{"formula": "Ge2SiN4", "sg": "#11", "case": "-2.4% biaxial strain in the (010) plane, other dimensions held", "xc": "PBE0@PBE", "computed lowest direct bandgap [eV]": 5.399}
{"formula": "lead zirconium oxide", "sg": "#99", "xc": "rev-vdW-DF2", "cell volume per atom [Å³ per atom]": 14.7, "experiment": "PbZrO3 (Pbam): volume = 14.25 Å³/atom (300 K, diffraction)"}
{"formula": "K3TaO8", "sg": "#121", "xc": "HSE06@PBE", "computed lowest direct bandgap [eV]": 5.764}
{"formula": "SbB5N6", "sg": "P-6m2", "xc": "PBE+D3(BJ)", "cell volume per atom [Å³ per atom]": 11.0}
{"formula": "VWTi2O8", "sg": "#47", "xc": "DFT (LDA)", "magnetic moment per atom [μ_B/atom]": 0.10}
{"formula": "fcc copper", "xc": "PW91", "density of states N(E) averaged over approximately EF ± 0.2 eV [states/eV per atom]": 0.291, "average band velocity magnitude at EF [10⁵ m/s]": 11.33, "Voigt–Reuss–Hill shear modulus [GPa]": 53.69, "VRH-averaged elastic modulus E [GPa]": 143.9, "elastic stiffness c11 [GPa]": 184.7, "elastic stiffness c12 [GPa]": 132.9, "experiment": "shear modulus = 45 GPa (approximate), Young's modulus = 125 GPa (fcc, 298 K), C11 = 170 GPa (fcc), C12 = 121.4 GPa (fcc)"}
{"formula": "silicon carbide", "sg": "#194", "xc": "DFT-r2SCAN", "cell volume per atom [Å³ per atom]": 8.3, "experiment": "SiC (24-layer polytype, R3m): volume = 10.37 Å³/atom (diffraction)"}
{"formula": "Y2NBr3", "sg": "#72", "case": "at 3 GPa", "xc": "SevenNet-l3i5 (machine-learned potential)", "cell volume per atom [Å³ per atom]": 23.7}
{"formula": "CdMg2Se3", "sg": "#164", "xc": "DFT-HSE06", "computed lowest direct bandgap [eV]": 2.432}
{"formula": "Ge3C5", "sg": "#215", "xc": "DFT-r2SCAN", "effective mass of electrons [m_e]": 0.32}
{"formula": "Na2Cd3Te4", "sg": "#215", "case": "at 1 GPa", "xc": "DFT-PBEsol", "frequency of the lowest Γ-point optical mode (negative values denote imaginary frequencies) [cm^-1]": 33.42}
{"formula": "Ba4SrZr5O15", "sg": "#65", "xc": "r2SCAN0", "computed lowest direct bandgap [eV]": 5.967}
{"formula": "Sn2ZrTe3S2Se", "sg": "#156", "xc": "DFT-HSE06", "computed VBM–CBM gap [eV]": 0.00}
{"formula": "NaAlSi", "sg": "#129", "xc": "SevenNet-l3i5 (machine-learned potential)", "bulk modulus K [GPa]": 32}
{"formula": "Sc2BiAlO6", "sg": "#146", "xc": "SevenNet-0 (machine-learned potential)", "remark": "without LO-TO splitting", "maximum zone-center phonon frequency (no LO-TO splitting) [cm^-1]": 625}
{"formula": "PbTiO2Te", "sg": "P4mm", "xc": "SevenNet-l3i5 (machine-learned potential)", "formation energy per atom [eV per atom]": -1.66}
{"formula": "ordered Hg0.2Mg0.8Te", "sg": "#82", "xc": "DFT-r2SCAN", "effective mass of electrons [m_e]": 0.22}
{"formula": "Ge4SSeTe2", "case": "freestanding sheet, +3% biaxial strain in its plane", "xc": "rev-vdW-DF2", "⟨dNN⟩ [angstrom]": 2.595, "vertical distance between the top and bottom atoms [angstrom]": 8.705, "distance from germanium to the closest atom in its first coordination shell [angstrom]": 2.407, "largest Ge–ligand distance in the first coordination shell [angstrom]": 2.774}
{"formula": "NiAs-type SnCu", "sg": "P63/mmc", "case": "+0.5% uniaxial strain along [0001]", "xc": "DFT-r2SCAN", "frequency of the lowest Γ-point optical mode (negative values denote imaginary frequencies) [cm^-1]": 108.0}
{"formula": "TiPt2PdSi4", "sg": "#6", "case": "-4.5% biaxial strain in the (001) plane, other dimensions held", "xc": "DFT-r2SCAN", "density of states N(E) averaged over approximately EF ± 0.2 eV [states/eV per atom]": 0.488, "energy relative to the unstrained structure [meV/atom]": 81.49, "average of the two in-plane principal stresses (tension taken as positive) [GPa]": -21.21}
{"formula": "zinc diselenide", "sg": "#205", "case": "on the lattice of CdSe2", "xc": "SCAN", "computed VBM–CBM gap [eV]": 0.93}
{"formula": "GeSi5C6", "sg": "#156", "xc": "PBE0@PBE", "computed VBM–CBM gap [eV]": 3.28}
{"formula": "smithsonite (ZnCO3)", "sg": "R-3c", "case": "+1% biaxial strain in the (0001) plane", "xc": "DFT-PBEsol", "effective mass of electrons [m_e]": 0.66}
{"formula": "AuPd2NiSi4", "sg": "#6", "xc": "DFT-PBEsol", "average Au-site bond length (10 nearest neighbors) [angstrom]": 2.709}
{"formula": "Sc2Sb4Te9", "case": "sheet", "xc": "HSEsol", "computed VBM–CBM gap [eV]": 1.17}
{"formula": "tantalum dioxide", "sg": "#141", "xc": "DFT-PBEsol", "formation energy per atom [eV per atom]": -2.63}
{"formula": "germanium(IV) sulfide-II", "case": "-0.5% biaxial strain in the (110) plane", "xc": "PBE0@PBE", "computed lowest direct bandgap [eV]": 4.394}
{"formula": "vanadium mononitride", "sg": "#225", "case": "on the lattice of NbN", "xc": "DFT-PBEsol", "density of states N(E) averaged over approximately EF ± 0.2 eV [states/eV per atom]": 1.260, "near-EF spin polarization [%]": 40.57, "maximum local spin moment [μB]": 0.618}
{"formula": "NbFe3", "sg": "Fm-3m", "xc": "SevenNet-l3i5 (machine-learned potential)", "cell volume per atom [Å³ per atom]": 12.9}
{"formula": "zinc blende aluminum nitride", "xc": "optB88-vdW", "Voigt–Reuss–Hill shear modulus [GPa]": 119.4, "VRH-averaged elastic modulus E [GPa]": 296.0, "elastic stiffness c11 [GPa]": 276.0, "elastic stiffness c12 [GPa]": 145.7, "elastic stiffness c44 [GPa]": 179.1, "experiment": "AlN (P63mc): shear modulus = 137 GPa (ceramic, 298 K), Young's modulus = 310 GPa (ceramic, 99.8% pure)"}
{"formula": "Pb2HfZrO6", "sg": "P4/mmm", "xc": "DFT-PBEsol", "remark": "doubtful", "effective mass of electrons [m_e]": 0.26}
{"formula": "Mn2AuGa", "sg": "#123", "xc": "DFT-r2SCAN", "remark": "doubtful: it includes the strain energy of another functional's geometry", "formation energy per atom [eV per atom]": -0.24}